Computed values

formula & space group & theory & bulk modulus K [GPa] & observed \\
\hline
Zr3Ge2O10 & I41/a & DFT (r2SCAN) & 222 & - \\
BaZr9C6O6 & C2/m & DFT (r2SCAN) & 129 & - \\
potassium niobium oxide KNb8O14 & C2/m & DFT (r2SCAN) & 186 & - \\
Sc2SiO5 & Pnnm & DFT (r2SCAN) & 125 & - \\
thorium molybdenum oxide ThMo2O8 & I4/m & DFT (r2SCAN) & 31 & - \\
Mo-In compound Mo3In & Pm-3n & DFT (r2SCAN) & 223 & - \\
gallium molybdenum oxide Ga2MoO6 & P42/mnm & r2SCAN+U & 221 & - \\
lanthanum iridium boride La4Ir9B2 & P-3m1 & r2SCAN+rVV10 & 205 & - \\
La32CTe23 & I-4 & DFT (r2SCAN) & 58 & - \\
calcium hafnium zirconium nitride CaHf2ZrN4 & P2/m & DFT (r2SCAN) & 228 & - \\
LiCaLuMgS4 & P2/m & DFT-PBEsol & 62 & - \\
strontium magnesium oxide SrMgO2 & Pnma & DFT (r2SCAN) & 66 & - \\
Ti3NbC2N2 & R-3m & DFT (r2SCAN) & 289 & - \\
AgCuGaBS4 & P2221 & r2SCAN+rVV10 & 94 & - \\
tetragonal spinel Zn2TiO4 & - & DFT (r2SCAN) & 179 & Zn2TiO4 (alloy, Fd-3m): bulk modulus = 162 GPa (synchrotron XRD in a diamond-anvil cell) \\
lutetium hafnium nitride Lu3Hf2N5 & R-3m & DFT (r2SCAN) & 226 & - \\
LiCo2Ni2 & I4/mmm & DFT (r2SCAN) & 117 & - \\
TlTaF6 & Pa-3 & DFT (r2SCAN) & 9 & - \\
Mg7Zn2As2Te6 & P-4m2 & r2SCAN+rVV10 & 43 & - \\
yttrium hafnium nitride YHf2N3 & P-3m1 & DFT-PBEsol & 243 & - \\
strontium nickel oxide Sr2NiO3 & P42/mmc & DFT (r2SCAN) & 118 & - \\
strontium aluminum carbide SrAl2C2 & P-3m1 & DFT (r2SCAN) & 122 & - \\
Sr2ZrSiO6 & Fm-3m & DFT (r2SCAN) & 198 & - \\
Ba15BiCu8W8O48 & Pm & r2SCAN+U & 121 & - \\
barium actinium sulfide BaAc2S4 & I-42d & r2SCAN+rVV10 & 66 & - \\
lanthanum copper silicide LaCu2Si2 & I4/mmm & DFT (r2SCAN) & 113 & - \\
GeSi3 & P-3m1 & r2SCAN+rVV10 & 92 & - \\
copper chromium oxide CuCrO4 & C2/c & r2SCAN+U+rVV10 & 61 & - \\
calcium gallium telluride CaGa2Te4 & Cccm & r2SCAN+rVV10 & 31 & - \\
potassium manganese sulfide KMnS2 & C2/m & DFT (r2SCAN) & 26 & - \\
gallium aluminum sulfide GaAlS3 & Cmc21 & r2SCAN+rVV10 & 46 & - \\
magnesium aluminum oxide MgAl28O42 & P3 & DFT (r2SCAN) & 231 & - \\